First-principles data

We ran DFT-r2SCAN on triclinic Rb₂VO₂(AsO₄) (space group P1̄) and found that its shear modulus μ is 9 GPa and its E is 24 GPa.
When Li2CN2 (space group I4/mmm) is calculated with DFT-PBE, the shear modulus μ is 16.9 GPa and the E is 45 GPa.
When tetragonal LaIrAs (space group I4₁md) is calculated with DFT-r2SCAN, the shear modulus μ is 36 GPa and the E is 97 GPa.
We ran DFT-r2SCAN on orthorhombic LuPt₂Si (space group Pnma) and found that its shear modulus μ is 64.3 GPa and its E is 171 GPa.
When monoclinic Nb₃Ni₄IrPt₂ (space group C2/m) is calculated with DFT-r2SCAN, the shear modulus μ is 82 GPa and the E is 220 GPa.
When tetragonal LuHfAs₂ (space group P4̄m2) (non-spin-polarized) is calculated with DFT-r2SCAN, the shear modulus μ is 12 GPa and the E is 34 GPa.
When hexagonal CsBiTe₂ (space group P6₃/mmc) is calculated with r²SCAN+rVV10, the shear modulus μ is 15.5 GPa and the E is 39.3 GPa.
We ran DFT-r2SCAN on Li2Ca4Si2O (space group I4/mmm) and found that its shear modulus μ is 39.6 GPa and its E is 96 GPa.
We ran DFT-r2SCAN on orthorhombic MoCo₂B₄ (space group Immm) and found that its shear modulus μ is 198.2 GPa and its E is 493 GPa. When it is measured, the Young's modulus is 420 GPa (nanoindentation).
We ran r²SCAN+rVV10 on tetragonal Ba₂ScO₃I (space group P4/nmm) and found that its shear modulus μ is 30 GPa and its E is 73 GPa.
When hexagonal K₃Ta₃O₆(BO₃)₂ (space group P6̄2m) is calculated with DFT-r2SCAN, the shear modulus μ is 64.9 GPa and the E is 172 GPa.
We ran DFT-r2SCAN on tetragonal zinc metaborate (ZnB₂O₄) (space group I4̄) and found that its shear modulus μ is 111.5 GPa and its E is 282 GPa.
We ran DFT-r2SCAN on scheelite-type barium molybdate(VI) and found that its shear modulus μ is 26 GPa and its E is 68 GPa.
When monoclinic HoPt₂Ge₂ (space group P2₁/c) is calculated with DFT-PBE, the shear modulus μ is 31.2 GPa.
When orthorhombic CdNpO₄ (space group Cmmm) is calculated with DFT-r2SCAN, the shear modulus μ is 41 GPa and the E is 112 GPa.
We ran DFT-r2SCAN on tetragonal SrBeGe (space group P4/nmm) and found that its shear modulus μ is 38 GPa and its E is 89 GPa.